Crystal, Symmetry, System, Theory, Remark, Result, experimental value
Na3Cl2I, P-3m1, "substitutional sulfur impurity at the iodine site, site fraction 1/4", RPBE+D3, -, largest spin moment on one atom 0.433 μB, -
In3AlP3As, Pm, "neutral phosphorus-on-arsenic antisite, 32-atom cell, chemical potentials of the pure elements", GGA-PBE, -, formation energy -0.1 eV, -
Ge (001) surface, P43212, 3.6 Å layer with hydrogen surface passivation, HSE06@PBE, -, electron affinity 2.7 eV, -
InGaAl2O6, Cm, -, SevenNet-l3i5 (machine-learned potential), -, shear modulus (Hill average) 69.67 GPa; Young's modulus (Hill average) 181.6 GPa; highest zone-centre vibration of the computed cell 762.7 cm⁻¹; Poisson's ratio (Hill average) 0.303; longitudinal speed of sound in a polycrystal 7.050 km/s; transverse speed of sound in a polycrystal 3.745 km/s, -
Mg2TeSe, P-4m2, -, GGA-PBE, -, density 3.475 g/cm³; mean distance to the nearest neighbour 2.669 Å; mean distance from Te to its 4 nearest neighbours 2.785 Å; mean distance from Se to its 4 nearest neighbours 2.630 Å, -
HfMoN2, P-6, -, MACE-MPA-0 (machine-learned potential), -, formation energy -0.9 eV/atom, -
Bi2O2Se, I4/mmm, "(101) surface, 3.7 Å film", GGA-PBE, -, electron affinity 3.3 eV, -
rock-salt SrO (110) surface, Fm-3m, 5.4 Å thick film, DFT-LDA, -, surface energy 1.6 J/m2, -
B2 PdAl, -, -, GGA-PBE, -, lattice constant a 3.078 Å; density 7.599 g/cm³; mean distance to the nearest neighbour 2.665 Å; shortest distance between two atoms 2.665 Å, "a = 3.046 Å (CsCl type (B2), high-temperature form, X-ray diffraction), density = 7.812 g/cm³ (cubic, phase stable above 1128 K, X-ray)"
ScInAl2O6, R3, "substitutional hafnium impurity at the scandium site, site fraction 1/4", GGA-PBE, doubtful, substitution energy 1.6 eV, -
Ga2PAs, R3m, "neutral P interstitial, 32-atom cell", GGA-PBE, -, calculated widest gap near the Fermi level 0.538 eV; calculated gap between filled and empty levels 0.000 eV, "undoped Ga2PAs (alloy, F-43m): band gap = 2.0 eV (300 K)"
TiZrSi4, Pm, -, AM05, -, density of states within about 0.4 eV of the Fermi level 0.278 states/eV per atom, -